Cr(110) on an orthorhombic perovskite-type LaInO₃(010) substrate by r2SCAN+rVV10 with HSE06 band edges (remark: the interface didn't stay intact) → Schottky barrier Φn 0.78 eV
orthorhombic lanthanum lutetium oxide by GW (G0W0@r2SCAN) → calculated bandgap 6.9 eV; vs expt.: optical gap 5.6 eV (at an unstated temperature, on a single crystal)
In0.25Al0.3125Ga0.4375P/In0.4375Al0.5625P on GaAs(001) by HSE06 with spin–orbit coupling → Ec(In₀.₄₃₇₅Al₀.₅₆₂₅P) - Ec(In₀.₂₅Al₀.₃₁₂₅Ga₀.₄₃₇₅P) -0.011 eV
monoclinic Au₂Pd₃Ti₂ (space group C2/m, no. 12), 197Au Mössbauer parameters by r²SCAN → quadrupole splitting ΔEQ of Au -0.75 mm/s, principal EFG component Vzz at the Au site -6.45 ×10²¹ V/m², ηQ(Au) 0.78
MoOF3 (space group Cm) by r2SCAN+U+rVV10 → Mo RMS displacement per axis at 0 K 0.033 Å, O RMS displacement per axis at 0 K 0.058 Å, F RMS displacement per axis at 0 K 0.066 Å
Pbcn Rh₂S₃(100)/Pa3̄ PtAs₂(100) by r2SCAN+rVV10 with HSE06 band edges → Ev(Rh₂S₃) - Ev(PtAs₂) -0.03 eV, Ec(Rh₂S₃) - Ec(PtAs₂) 0.47 eV
MgAu2In (space group P2/m) by r²SCAN → principal EFG component Vzz at the Au site -8.55 ×10²¹ V/m², ηQ(Au) 0.02
tetragonal Zn₃Mg₂SeS₄ (space group I4̄m2, no. 119), holes in the valence band by HSE06 with spin–orbit coupling → thermoelectric power (TEP) at 600 K with doping of 1e+18 per cubic centimetre 746 uV/K, thermoelectric power (TEP) at 600 K with doping of 1e+19 per cubic centimetre 548 uV/K, thermoelectric power (TEP) at 600 K with doping of 1e+20 per cubic centimetre 350 uV/K, thermoelectric power (TEP) at 600 K with doping of 1e+21 per cubic centimetre 156 uV/K
orthorhombic Pt₃Pd₃Mn₂ (space group Pmmm, no. 47) by r2SCAN with spin–orbit coupling → magnetic anisotropy constant K 0.23 MJ/m³, magnetic anisotropy energy (MAE) 0.086 meV per magnetic atom
hexagonal AuCuNa₂Te₂ (space group P6̄m2, no. 187) by r2SCAN+rVV10 → principal EFG component Vzz at the Au site 39.6 ×10²¹ V/m², ηQ(Au) 0.00, magnitude of the Au quadrupole coupling constant 524 MHz, highest Au NQR frequency 262 MHz
1L-PbI₂/1L-MoTe₂ by r2SCAN+rVV10 with HSE06 band edges → Ec(PbI₂) - Ec(MoTe₂) -0.613 eV
monoclinic KB₂₁H₁₈ (space group C2, no. 5), n-type conduction by r2SCAN with spin–orbit coupling → thermoelectric power (TEP) at 300 K with doping of 1e+21 per cubic centimetre -90 uV/K
Ca3BN3 (space group P4/mmm), B vacancy by r2SCAN with HSE06 band edges → ε(+1/0) − Ev 0.66 eV, Ec − ε(+1/0) 0.66 eV
tetragonal AuCu₄La₂Si₃ (space group P4̄m2, no. 115) by r²SCAN → principal EFG component Vzz at the Au site 26.1 ×10²¹ V/m², ηQ(Au) 0.00
triclinic Nb₂O₅ (niobium(V) oxide) (space group P1, no. 1), substitutional Mo impurity at the Nb site (MoNb), 1a site at (0.71, 0.47, 0.0) by r2SCAN with HSE06 band edges (remark: further charges may be stable) → Ec − ε(+1/0) 0.46 eV
monoclinic IrLa₂Si₂ (space group C2/m, no. 12), 193Ir Mössbauer parameters by r²SCAN → quadrupole splitting ΔEQ of Ir 6.75 mm/s, principal EFG component Vzz at the Ir site 43.8 ×10²¹ V/m², ηQ(Ir) 0.06
Ni2Pt9Au (space group P4/mmm), 197Au Mössbauer spectrum by r²SCAN → quadrupole splitting ΔEQ of Au 0.25 mm/s, principal EFG component Vzz at the Au site 2.31 ×10²¹ V/m², ηQ(Au) 0.00
BaLa2Ni (space group R3m) by r²SCAN → principal EFG component Vzz at the Ba site 1.37 ×10²¹ V/m², ηQ(Ba) 0.00, magnitude of the Ba quadrupole coupling constant 7.82 MHz, highest Ba NQR frequency 3.91 MHz, principal EFG component Vzz at the Ni site -1.17 ×10²¹ V/m², ηQ(Ni) 0.00
cubic ZnCoFeV (space group F4̄3m, no. 216) by r2SCAN with spin–orbit coupling → orbital moment of Fe for c-axis magnetisation 0.047 μ_B, μ_orb of Fe (spins ∥ a) 0.044 μ_B
tetragonal Pd₂FeSc₃ (space group P4/mmm, no. 123) by r²SCAN → mean atomic spin moment of iron including its induced spin density 1.21 μ_B
rhombohedral SnMnK₂Br₆ (space group R3̄, no. 148) by r2SCAN with spin–orbit coupling → magnetic anisotropy constant K 0.0032 MJ/m³, magnetic anisotropy energy (MAE) 0.0064 meV per magnetic atom
monoclinic Au₂MgBa₈ (space group C2/m, no. 12), 197Au Mössbauer parameters by r²SCAN → quadrupole splitting ΔEQ of Au -2.00 mm/s, principal EFG component Vzz at the Au site -18.8 ×10²¹ V/m², ηQ(Au) 0.07
orthorhombic Ir₃Mg₃Gd₂La (space group Amm2, no. 38) by r²SCAN → ηQ(La) 0.02
tetragonal Cu₃Ti₂ (space group P4/nmm, no. 129) by r²SCAN → electron count per formula unit in the interstitial region 0.12
monoclinic In₂BaO₄ (space group P2₁/m, no. 11), Ba-on-In antisite (BaIn), 2e site, x = 0.35, y = 0.25, z = 0.87, in the growth limit that most favours the defect by r2SCAN with HSE06 band edges → formation energy in the 0 charge state with the Fermi level at the valence band maximum 2.49 eV, formation energy in the -1 charge state with the Fermi level at the valence band maximum 3.65 eV
thortveitite-type zinc diphosphate, substitutional S impurity at the O site (SO), 8j site at (0.22, 0.15, 0.22), most favorable growth conditions for the defect by r2SCAN with HSE06 band edges → formation energy in the +1 charge state with the Fermi level at the valence band maximum -0.04 eV
rhombohedral Bi₆GeTe₁₀ (space group R3̄m, no. 166) by r2SCAN+rVV10 → largest phonon band gap 0 cm^-1
orthorhombic ZnAuMg₂ (space group Cmcm, no. 63), 197Au Mössbauer parameters by r²SCAN → quadrupole splitting ΔEQ of Au 0.63 mm/s, principal EFG component Vzz at the Au site 5.87 ×10²¹ V/m², ηQ(Au) 0.15
hexagonal AlRu₃Y₂ (space group P6₃/mmc, no. 194) by r2SCAN with spin–orbit coupling → magnetic anisotropy constant K 1.25 MJ/m³, magnetic anisotropy energy (MAE) 0.28 meV per magnetic atom, μ₀H_K 14 T, hardness parameter κ 5.47, upper limit of the energy product 10 kJ/m³
glassy S₀.₆₈Sb₀.₃₂ by r²SCAN → static dielectric constant 13.779
cubic Gd₂Ir₂O₇ (gadolinium iridate) (space group Fd3̄m, no. 227) by r²SCAN → principal EFG component Vzz at the Ir site -11.2 ×10²¹ V/m², ηQ(Ir) 0.00
Im3̄m Nb(110) grown on P6̄2m Pd₂Si(101̄0) by r2SCAN+rVV10 → work of separation 3.84 J m⁻², shortest interatomic distance across the interface 2.57 Å, contact potential Vc -0.03 eV